{"compound": "Pb2ZrTiO6", "space_group": "Pmm2", "system": "neutral O vacancy (next to 2 Zr), 30-atom cell", "method": "r²SCAN", "calculated widest gap near the Fermi level [eV]": 1.434, "calculated gap between filled and empty levels [eV]": 1.065}
{"compound": "CsI", "space_group": "Fm-3m", "system": "neutral Cs-on-I antisite, 32-atom cell", "method": "GGA-PBE", "calculated widest gap near the Fermi level [eV]": 3.464, "calculated gap between filled and empty levels [eV]": 0.415, "experiment": "undoped CsI (Pm-3m): band gap 6.1 eV (300 K, Tl-activated scintillator)"}
{"compound": "alpha-quartz SiO2", "space_group": "P3_121", "system": "neutral Li interstitial (Li_{i}), 27-atom cell", "method": "PBE+D3", "calculated widest gap near the Fermi level [eV]": 5.418, "calculated gap between filled and empty levels [eV]": 0.000, "experiment": "undoped SiO2 (quartz, P3121): band gap 9.0 eV (approximate)"}
{"compound": "calcite-type InBO3", "space_group": "R-3c", "system": "Si at the B position (SiB), 1 in 8", "method": "AM05", "calculated widest gap near the Fermi level [eV]": 2.039, "calculated gap between filled and empty levels [eV]": 0.000, "experiment": "undoped InBO3 (R-3c): band gap 5.4 eV (powder)"}
{"compound": "delafossite InAgO2", "system": "Pb at the In position (PbIn), 1 in 7", "method": "GGA-PBE", "calculated widest gap near the Fermi level [eV]": 0.666, "calculated gap between filled and empty levels [eV]": 0.000, "experiment": "undoped InAgO2 (α, delafossite, R-3m): band gap 1.92 eV"}
{"compound": "zinc-blende CdS", "space_group": "F-43m", "method": "HSE06@PBE", "calculated widest gap near the Fermi level [eV]": 1.894, "calculated gap between filled and empty levels [eV]": 1.894, "experiment": "band gap 2.42 eV (sphalerite, 298 K)"}
{"compound": "cubic SnBaO3", "system": "Au at the Ba position (AuBa), 25% Au", "method": "HSE06@PBE", "calculated widest gap near the Fermi level [eV]": 1.465, "calculated gap between filled and empty levels [eV]": 1.465, "net spin moment of the cell [μB]": 1, "largest spin moment on one atom [μB]": 0.448, "experiment": "undoped SnBaO3 (perovskite, Pm-3m): band gap 3.1 eV"}
{"compound": "MgGaAlO4", "space_group": "R3m", "method": "mBJ", "calculated widest gap near the Fermi level [eV]": 5.108, "calculated gap between filled and empty levels [eV]": 5.108}
{"compound": "ordered In0.5Ga0.5N", "space_group": "P3m1", "method": "HSE06@PBE", "calculated widest gap near the Fermi level [eV]": 1.355, "calculated gap between filled and empty levels [eV]": 1.355, "experiment": "In0.5Ga0.5N (alloy, wurtzite, P63mc): band gap 1.75 eV (film, 295 K, optical absorption)"}
{"compound": "CsRbO6Cl2", "space_group": "R3m", "system": "Se substituting for Cl (site 2 of 2), 1 in 6", "method": "HSE06@PBE", "calculated widest gap near the Fermi level [eV]": 4.387, "calculated gap between filled and empty levels [eV]": 2.035, "net spin moment of the cell [μB]": 1, "largest spin moment on one atom [μB]": 0.145}
{"compound": "ordered Zn2Ge0.5Si0.5O4", "space_group": "I-4", "method": "HSE06", "calculated widest gap near the Fermi level [eV]": 4.224, "calculated gap between filled and empty levels [eV]": 4.224}
{"compound": "ordered Si0.5Ge0.5", "space_group": "R-3m", "method": "HSE06@PBE", "calculated widest gap near the Fermi level [eV]": 1.041, "calculated gap between filled and empty levels [eV]": 1.041, "experiment": "Si0.5Ge0.5 (alloy, amorphous): optical gap 1.45 eV (film, hydrogenated a-Si,Ge:H, about 50 at.% Ge, glow discharge, Tauc plot)"}
{"compound": "thortveitite-type Mg2P2O7", "system": "neutral vacant O site (VO) (site 2 of 3), 33-atom cell", "method": "HSE06@PBE", "calculated widest gap near the Fermi level [eV]": 6.717, "calculated gap between filled and empty levels [eV]": 6.717}
{"compound": "wurtzite AlN", "space_group": "P6_3mc", "system": "neutral vacant Al site (VAl), 36-atom cell", "method": "LDA", "calculated widest gap near the Fermi level [eV]": 3.656, "calculated gap between filled and empty levels [eV]": 0.167, "experiment": "undoped AlN (wurtzite, P63mc): band gap 6.2 eV (300 K, direct)"}
{"compound": "Al2Zn3S6", "space_group": "R3", "system": "Cl at the S position (ClS) (site 3 of 4), 1 in 18", "method": "r²SCAN", "calculated widest gap near the Fermi level [eV]": 2.806, "calculated gap between filled and empty levels [eV]": 0.000}
{"compound": "ordered Bi2Se1.5Te1.5", "space_group": "Cm", "system": "neutral vacant Te site (VTe) (site 1 of 3), 30-atom cell", "method": "optB88-vdW", "calculated widest gap near the Fermi level [eV]": 0.224, "calculated gap between filled and empty levels [eV]": 0.224}
{"compound": "Mg4ZnO5", "space_group": "R-3m", "system": "F substituting for O (site 3 of 3), 1 in 20", "method": "HSEsol", "calculated widest gap near the Fermi level [eV]": 3.714, "calculated gap between filled and empty levels [eV]": 0.000}
{"compound": "Zr2PbBaO6", "space_group": "Pmm2", "system": "Bi at the Pb position (BiPb), 1 in 4", "method": "GGA-PBEsol", "calculated widest gap near the Fermi level [eV]": 2.663, "calculated gap between filled and empty levels [eV]": 0.000}
{"compound": "ordered Hf0.5Zr0.25Ti0.25O2", "space_group": "Pm", "system": "neutral vacant Hf site (VHf) (site 1 of 2), 24-atom cell", "method": "GGA-PBE", "calculated widest gap near the Fermi level [eV]": 2.099, "calculated gap between filled and empty levels [eV]": 0.000}
{"compound": "Mo4S3Se4Te", "space_group": "Cm", "method": "GFN1-xTB (tight binding)", "remark": "doubtful: it relaxed to a cell whose proportions differ from the given one's by over 8%", "calculated widest gap near the Fermi level [eV]": 0.920, "calculated gap between filled and empty levels [eV]": 0.920}
{"compound": "HfSiN2O", "space_group": "P2_1", "system": "Bi at the Si position (BiSi), 1 in 6", "method": "GGA-PBEsol", "calculated widest gap near the Fermi level [eV]": 2.076, "calculated gap between filled and empty levels [eV]": 0.181}
{"compound": "HfO2", "space_group": "P-3m1", "system": "neutral vacant O site (VO), 27-atom cell", "method": "PBE0@PBE", "calculated widest gap near the Fermi level [eV]": 3.640, "calculated gap between filled and empty levels [eV]": 2.465, "experiment": "undoped HfO2 (phase not stated): band gap 5.6 eV"}
{"compound": "WS2", "system": "neutral S antisite on the W site (SW) in a sheet, 36-atom cell", "method": "GGA-PBEsol", "calculated widest gap near the Fermi level [eV]": 0.643, "calculated gap between filled and empty levels [eV]": 0.456}
{"compound": "Sr2CsAsCl2", "space_group": "P-6m2", "system": "neutral Sr antisite on the Cs site (SrCs), 24-atom cell", "method": "PW91", "calculated widest gap near the Fermi level [eV]": 0.462, "calculated gap between filled and empty levels [eV]": 0.000}